First-principles data

PbSnTe2 (Pmmm) by PET-OMat-S (machine-learned potential) -> V/N 34.2 A^3/atom
LaIr2GeSi (I4mm) by PBEsol -> V/N 17.7 A^3/atom
Cd2Hg2Zn4SeS7 (Pm) by HSE06 -> computed lowest direct bandgap 1.733 eV
IrPtCo6Si4 (Pm), ε_biax = +1% in the (001) plane by mBEEF -> computed bandgap energy 0.00 eV
Sr2LuFeO6 (Fm-3m), ε_biax = +2% in the (001) plane by HSE06 (remark: not the ground state) -> largest on-site spin moment 2.884 Bohr magnetons
LiMg2AlSe4 (I-4) by SevenNet-l3i5 (machine-learned potential) -> lowest Γ-point phonon frequency excluding acoustic modes (imaginary reported as negative) 74.98 cm-1
K2NiPbO4 (P2/m), FM by GAM -> largest on-site spin moment 1.503 Bohr magnetons
Pb3ZnTaNbO9 (P3m1) by HSE06 -> computed bandgap energy 4.20 eV
Ge2Sn3ZnO6 (P4mm) by r²SCAN+rVV10 -> V/N 15.7 A^3/atom
Fe4Pt5Ni (P4/mmm), at 6 GPa by r2SCAN -> V/N 13.4 A^3/atom
Nb3Mo13 (Amm2), 5 GPa by HISS -> V/N 15.4 A^3/atom
In2S2Se (R-3m) by r²SCAN+D3(BJ) -> single-crystal elastic constant C13 16.70 GPa, single-crystal elastic constant C33 37.83 GPa, single-crystal elastic constant C44 13.79 GPa, Poisson's ratio (Hill) 0.257
AgCd2InS4 (Cm) by HSE06 -> computed bandgap energy 1.28 eV
V4CrMn (P4/mmm), +2.4% biaxial strain in the (100) plane by TPSS -> computed bandgap energy 0.00 eV
MgZnS2 (Pmc21), -1.2% uniaxial strain parallel to [010] by M05-2X -> computed lowest direct bandgap 6.049 eV
Rb2CsNbO4 (Ama2) by MACE-MPA-0 (machine-learned potential) -> V/N 26.0 A^3/atom
Cs2HgSe2 (C2/m) by r²SCAN+D4 -> V/N 42.6 A^3/atom; vs experimental value: Cs2HgSe2 (Pbam): volume 39.83 Å³/atom (100 K, diffraction)
Mn2B2Ga (Cmmm) by PET-OMat-S (machine-learned potential) (remark: without LO-TO splitting) -> ω_max(Γ) 893 cm-1
TaCo5 (P-62m) by EAM (force field) (remark: without LO-TO splitting) -> ω_max(Γ) 311 cm-1
BaSc2Te4O12 (P-1) by LAK -> strong-absorption onset (α = 10 μm⁻¹) 4.320 eV, reflectance R at λ = 589 nm 11.14 %, RI at 589 nm 2.002, k at 589 nm 0.000, RI at 193 nm 2.326, k at 193 nm 1.107
K2NiH4 (I4/mmm) by r²SCAN+rVV10 -> computed bandgap energy 1.65 eV
Pt2GeSn (Fdd2) by LDA (remark: doubtful: it includes the strain energy of another functional's geometry) -> E − E(Pmmn ordering) 9.908 meV/atom
Pb7Se3Te4 (R-3m), R-3m order with 43% unlike pairs by vdW-DF-C09 (remark: doubtful: it includes the strain energy of another functional's geometry) -> E − E(R3m ordering) -0.377 meV/atom
silver phosphate (P-43n), ε_biax = +2.25% in the (001) plane, all other strains zero by HSE06 -> computed lowest direct bandgap 1.883 eV, median of the energy distribution of optical transitions 10.37 eV, E(ε) − E(0) 6.294 meV/atom, avg. in-plane stress (+ = tension) 3.339 GPa